DFT results

[PET-OMat-S (machine-learned potential)] Hg3Se2Te (Pmm2): volume = 32.8 Å³ per atom
[vdW-DF3-opt2] Ga₃AlAsSb₃ (Pmm2, orthorhombic): volume = 27.6 Å³ per atom
[MS0] CdZn3Se4 (Pmm2): volume = 24.3 Å³ per atom
[HSE] CsPSSe2 (Immm), -0.8% uniaxial strain along [100]: volume = 35.7 Å³ per atom
[r2SCAN+rVV10] CdI2-type VI₂, -3% [11̄00] uniaxial strain: volume = 31.8 Å³ per atom
[GGA-PBEsol] LaGeN₂F (Cmcm, orthorhombic), -1.6% [100] uniaxial strain: volume = 15.1 Å³ per atom
[HSE] MgAuZn₂Se₄ (I4̄2m, tetragonal), under biaxial strain of +1.2% in the (001) plane: volume = 24.7 Å³ per atom
[r²SCAN] ScNaS₂ (R3̄m, rhombohedral): volume = 20.1 Å³ per atom
[r2SCAN+D3(BJ)] Cu₂MoBr₆ (R3̄, rhombohedral), under biaxial strain of +2.4% in the (0001) plane: volume = 26.6 Å³ per atom
[GGA-PBEsol] Na₃LiH₄Se₄ (P1, triclinic): volume = 22.6 Å³ per atom
[optB86b-vdW] Ta₂Pb₂CGe₃ (Pmm2, orthorhombic): volume = 24.9 Å³ per atom
[GGA-PBEsol] Sr₂Mg₃CdIn₂Sn₂ (C2, monoclinic): volume = 27.1 Å³ per atom
[MACE-MPA-0 (machine-learned potential)] Si₇C (Amm2, orthorhombic), under biaxial strain of -2% in the (010) plane: volume = 17.2 Å³ per atom
[r²SCAN] SiGe (P-3m1), +0.75% biaxial strain in the (0001) plane: volume = 21.6 Å³ per atom
[SevenNet-0 (machine-learned potential)] Ni4Ag (C2/m): volume = 12.2 Å³ per atom
[AM05] ScHfRhZn (P4mm, tetragonal): volume = 17.1 Å³ per atom
[TPSS] SnSi₇ (P4̄m2, tetragonal), under biaxial strain of -1% in the (001) plane: volume = 21.6 Å³ per atom
[HSE] HfAgCu (I4mm): volume = 16.9 Å³ per atom
[HSE] RbYS₂ (P6₃/mmc, hexagonal), under biaxial strain of +0.75% in the (101̄0) plane: volume = 27.6 Å³ per atom [measured: unstrained RbYS2 (R-3m): volume 26.95 Å³/atom (302 K, diffraction)]
[rMS-RPBEl] La2RuGe (Amm2): volume = 25.1 Å³ per atom
[r2SCAN+D3(BJ)] Cd₃SnSe₄ (I4̄2m, tetragonal), -1% [100] uniaxial strain: volume = 30.6 Å³ per atom
[GGA-PBEsol] YPd₆Si (P4/mmm, tetragonal): volume = 15.3 Å³ per atom
[HISS+SOC] Mg₂ZnGa₅ (Cmmm, orthorhombic): volume = 17.7 Å³ per atom
[GGA-PBEsol] TbAgTe₂ (P4̄2₁m, tetragonal): volume = 28.5 Å³ per atom